Computed values

Task: estimate the rev-vdW-DF2 result for SnGeO2 (P4/nmm).
Answer: volume 16.1 A^3/atom

Q: What does DFT (PBE) give for tetragonal ordered Ba0.5Sr0.5ZrO3 (P4/mmm)?
A: The stiffness matrix element C33 is 301.6 GPa, the stiffness matrix element C44 is 78.26 GPa, the ν_VRH is 0.249, the longitudinal sound speed in the polycrystalline material is 6.946 km s⁻¹, the transverse elastic wave velocity in the polycrystal is 4.013 km s⁻¹ and the Debye temperature (elastic) is 540.7 K.

Q: What does DFT (r2SCAN) give for hexagonal ZrAlInC (P-6m2)?
A: The DOS within ~0.2 eV of EF is 0.513 states/eV per atom.

Q: What does DFT (PBE) give for trigonal Cu2InScO4 (P-3m1)?
A: The stiffness matrix element C33 is 331.0 GPa, the stiffness matrix element C44 is 19.29 GPa, the ν_VRH is 0.355, the longitudinal sound speed in the polycrystalline material is 5.853 km s⁻¹, the transverse elastic wave velocity in the polycrystal is 2.772 km s⁻¹ and the Debye temperature (elastic) is 388.3 K.

Task: estimate the PBE+D3 result for monoclinic ordered In0.5GaAl0.5S3 (Cm) (remark: doubtful).
Answer: directionally averaged hole effective mass (harmonic mean) 1.029 mₑ

Q: What does PBE+U give for Na2Co2Nb4O13 (C2/m)?
A: The maximum site-projected spin moment is 2.720 μB.

Task: estimate the GFN1-xTB (tight binding) result for GeSi3C4 (Cm).
Answer: volume 11.5 A^3/atom

Q: What does DFT (PBEsol) give for orthorhombic RhCo6 (Cmcm)?
A: The mass per unit volume is 9.313 g/cm³, the average nearest-neighbour interatomic distance is 2.305 Å, the length of lattice vector a is 7.238 Å, the unit cell dimension b is 5.653 Å, the lattice parameter c is 7.956 Å and the Rh-site bond length averaged over the 10 nearest neighbours is 2.445 Å.

Q: What does DFT (PBEsol) give for Ga7AlSb8 (Pmm2) (-0.8% biaxial strain in the (001) plane)?
A: The length of lattice vector a is 4.299 Å, the unit cell dimension b is 8.600 Å, the lattice parameter c is 12.29 Å, the mass per unit volume is 5.444 g/cm³, the average nearest-neighbour interatomic distance is 2.640 Å and the minimum first-shell coordination distance d_min of Sb is 2.637 Å.

Q: What does SevenNet-l3i5 (machine-learned potential) give for Pt3Ga2Sn2 (Cm)?
A: The ΔHf is -0.51 eV atom⁻¹.

Q: What does MACE-MPA-0 (machine-learned potential) give for tetragonal W2MoO9 (P4/mmm) (at a pressure of 1.5 GPa)?
A: The volume is 14.2 A^3/atom.

Task: estimate the PBE+D3(BJ) result for monoclinic ordered AlP0.25As0.75 (Cm).
Answer: lowest optical phonon frequency at Γ (imaginary shown as negative) 73.76 cm^-1

Task: estimate the rev-vdW-DF2 result for h-BN (uniaxial [1-100] strain of +3%).
Answer: strain energy Es 19.97 meV/atom and σ_uniaxial (tensile > 0) 23.81 GPa

Q: What does r2SCAN+D3(BJ) give for trigonal ordered Hf0.8Zr0.2Se2 (P-3m1) ((0001)-plane biaxial strain: -2.4%, cell clamped out of plane)?
A: The average nearest-neighbour interatomic distance is 2.647 Å, the minimum first-shell coordination distance d_min of Se is 2.643 Å and the first-shell Se bond distance (max.) is 2.663 Å.

Task: estimate the PBE+D3(BJ) result for hexagonal K6AuCuO2 (P-6m2) (remark: doubtful: it includes the strain energy of another functional's geometry).
Answer: ΔHf -0.54 eV atom⁻¹

In experiments on CuAl (C2/m), the volume is 14.03 Å³/atom (diffraction).
Q: What does AM05 give for CuAl (R-3m)?
A: The volume is 13.3 A^3/atom.

Q: What does MACE-MPA-0 (machine-learned potential) give for rhombohedral Bi2RuScO6 (R3)?
A: The volume is 13.5 A^3/atom.

Task: estimate the PET-OMat-S (machine-learned potential) result for Pt4SSe5Te2 (P3m1) (remark: doubtful: it includes the strain energy of another functional's geometry).
Answer: ΔHf -0.35 eV atom⁻¹

Measurements on AlSb (F-43m) find a formation enthalpy of -50.2 kJ/mol (zincblende, 300 K).
Task: estimate the DFT (PBE) result for AlSb (remark: doubtful: it includes the strain energy of another functional's geometry).
Answer: ΔHf -0.17 eV atom⁻¹

Q: What does SevenNet-l3i5 (machine-learned potential) give for monoclinic Bi4PO4I (C2/m) ((010) in-plane biaxial strain of +2%)?
A: The strain energy Es is 4.031 meV/atom and the mean biaxial stress (tension positive) is 1.514 GPa.

Task: estimate the DFT (r2SCAN) result for 4H-GeC ((0001)-plane biaxial strain: +2%, cell clamped out of plane).
Answer: calculated E_gap 2.30 eV

Q: What does DFT (PBEsol) give for a nanosheet of HfSnS2Se2 (remark: doubtful)?
A: The work function is 5.82 eV.

Q: What does BLYP give for rhombohedral CdCu4S5 (R3m)?
A: The DOS within ~0.2 eV of EF is 0.868 states/eV per atom.

Task: estimate the DFT (PBEsol) result for orthorhombic NaTa3O8 (Pmmn).
Answer: G_VRH 25.82 GPa and Hill-averaged Young's modulus 68.77 GPa

Experiment gives AlAs (zincblende, F-43m) a smallest direct gap of 2.95 eV (300 K).
Task: estimate the GW (G0W0 from PBEsol) result for wurtzite AlAs (P63mc).
Answer: calculated Eg (direct) 2.524 eV

Task: estimate the PBE+D3(BJ) result for orthorhombic AlBN2 (Imm2) (uniaxial [010] strain of +1.6%).
Answer: volume 9.7 A^3/atom

Q: What does DFT (PBE) give for trigonal ErAl2Ge2 (P-3m1)?
A: The DOS within ~0.2 eV of EF is 3.405 states/eV per atom, the spin polarization ratio near the Fermi energy is -94.87 % and the maximum site-projected spin moment is 2.377 μB.

In the lab, BaMgC2O6 (R32) at ambient pressure shows a volume of 12.21 Å³/atom (diffraction).
Q: What does PET-OMAD-S (machine-learned potential) give for BaMgC2O6 (R-3c) (at 12 GPa)?
A: The volume is 10.7 A^3/atom.

Task: estimate the DFT (LDA) result for tetragonal Fe3Ni4Pt (I4/mmm).
Answer: net magnetic moment μ 1.31 μ_B/atom

Measurements on unstrained Na2MoO4 (Fd-3m) find a volume of 13.50 Å³/atom (298 K, diffraction).
Q: What does DFT (r2SCAN) give for cubic Na2MoO4 ((001) in-plane biaxial strain of +2%)?
A: The volume is 13.7 A^3/atom.

Task: estimate the optB88-vdW result for trigonal HfSnS4 (P-3m1) (uniaxial [11-20] strain of +1.6%).
Answer: electron effective mass 0.48 mₑ

Q: What does SevenNet-l3i5 (machine-learned potential) give for orthorhombic Nb2CN (Pmmm) (Pmmm-ordered)?
A: The ΔE vs. Pmm2 order is 8.583 meV/atom.